Task: estimate the r²SCAN result for Mg$_{3}$B$_{2}$N$_{4}$ (space group P2$_{1}$/m).
Answer: atomic volume 12.4 Å3/atom

Q: What does r2SCAN+U give for ZrNiMgO$_{4}$ (space group P4/nmm)?
A: The atomic volume is 10.7 Å3/atom.

In experiments on FeF3 (R-3c), the volume is 12.98 Å³/atom (diffraction).
Q: What does r2SCAN+U give for FeF3 (space group P42/mnm)?
A: The atomic volume is 12.8 Å3/atom.

In the lab, Cu2CoGeS4 (I-42m) shows a volume of 18.35 Å³/atom (diffraction).
Task: estimate the HSEsol result for stannite copper cobalt germanium sulfide.
Answer: atomic volume 18.0 Å3/atom

When PdAs2 (Pa-3) is measured, the volume is 17.87 Å³/atom (diffraction).
Q: What does r2SCAN+rVV10 give for palladium diarsenide (PdAs$_{2}$) (space group Pnnm) (spin polarisation off)?
A: The atomic volume is 18.6 Å3/atom.

Task: estimate the r2SCAN+rVV10 result for La$_{2}$WO$_{7}$ (space group I4/mcm).
Answer: atomic volume 15.9 Å3/atom

Q: What does r2SCAN+rVV10 give for Zn$_{3}$TeS$_{2}$ (space group P3$_{1}$)?
A: The atomic volume is 22.0 Å3/atom.

Q: What does r²SCAN give for GaSc$_{2}$P (space group Cmcm)?
A: The atomic volume is 19.5 Å3/atom.

Task: estimate the r²SCAN result for Sn$_{4}$Ba$_{3}$Ge$_{2}$ (space group P3m1).
Answer: atomic volume 33.3 Å3/atom

Task: estimate the r2SCAN+U result for AlSc$_{4}$LiO$_{8}$ (space group F-43m) (spin polarisation off).
Answer: atomic volume 11.5 Å3/atom

Q: What does r²SCAN give for CuZr2MoN4 (space group P-1)?
A: The atomic volume is 12.3 Å3/atom.

Task: estimate the r2SCAN+rVV10 result for AgMoAsS (space group P3m1).
Answer: atomic volume 18.6 Å3/atom

Task: estimate the r2SCAN+U result for V$_{2}$SrO$_{4}$ (space group I4$_{1}$/amd).
Answer: atomic volume 12.8 Å3/atom

Q: What does r²SCAN give for Nb$_{5}$Mg$_{3}$Ca (space group P3m1)?
A: The atomic volume is 20.5 Å3/atom.

Q: What does r²SCAN give for Rb2ScInF6 (space group Fm-3m)?
A: The atomic volume is 19.3 Å3/atom.

Task: estimate the r²SCAN result for PtKTe$_{3}$ (space group P2$_{1}$/c) (spin polarisation off).
Answer: atomic volume 32.6 Å3/atom